DFT results

LiEuTi2O6 [R3]; DFT-r2SCAN; volume per atom 12.2 Å³/atom
monoclinic TiSnF8 [P2]; r2SCAN+rVV10; volume per atom 13.2 Å³/atom
cubic NbVTcGa [F-43m]; DFT-r2SCAN; volume per atom 15.1 Å³/atom
orthorhombic RbCuZnF6 [Imma]; DFT-r2SCAN; volume per atom 14.6 Å³/atom
tetragonal Cr2TcO6 [P4_2/mnm]; r2SCAN+U; volume per atom 10.1 Å³/atom
monoclinic HgTi4WF4 [Cm]; r2SCAN+rVV10; volume per atom 14.5 Å³/atom
cubic SrNi5 [F-43m]; DFT-r2SCAN; volume per atom 14.0 Å³/atom
Ba2ScAlTe3Se2 [Cmc21]; r2SCAN+rVV10; volume per atom 31.7 Å³/atom
tetragonal Li5PrO4 [I-4]; DFT-r2SCAN; volume per atom 9.6 Å³/atom
tetragonal ordered K0.25Li0.75I [I-42m]; DFT-r2SCAN; volume per atom 35.1 Å³/atom
tetragonal ordered Cs0.5K0.5Sn [P4_2/n]; DFT-r2SCAN; volume per atom 50.4 Å³/atom
FeTiO3 [C2]; r2SCAN+U; volume per atom 10.6 Å³/atom [lab value: FeTiO3 (R-3): volume 10.53 Å³/atom (diffraction)]